Calculated properties

| Compound | Symmetry | Method | Remark | Result | experiment |
|---|---|---|---|---|---|
| hexagonal WC | P-6m2 | r2SCAN | - | average volume per atom 10.4 A^3/atom | volume 10.38 Å³/atom (diffraction) |
| SnS, doped with 10^19.9 cm⁻³ Na, grown at 700 °C with anion share 1 and 10^−2.5 bar of hydrogen, annealed at 275 °C | - | Our DFT code (r2SCAN) | hydrogen from H2 or its compound with the anion, whichever gives it the lower chemical potential | log₁₀(p/cm⁻³) 20.44; acceptor transition level relative to the VBM 0.00141 eV; base-10 logarithm of the compensating charge per cubic centimeter 15.55; supersaturation in energy terms -0.285 eV | - |
| Na2Pd2Ag | Immm | r2SCAN | - | ΔHf -0.04 eV atom⁻¹ | - |
| crystal of WSe2 with niobium doping of 10^19.6 per cm³, thermally annealed at 425 °C following 600 °C growth at anion share 0.3 under hydrogen at 10^−3.5 bar | - | VASP (PBEsol with hybrid band edges) | - | log₁₀(p/cm⁻³) 18.76; solid solubility as log10(atoms/cm³) 20.35; supersaturation in energy terms -0.354 eV | - |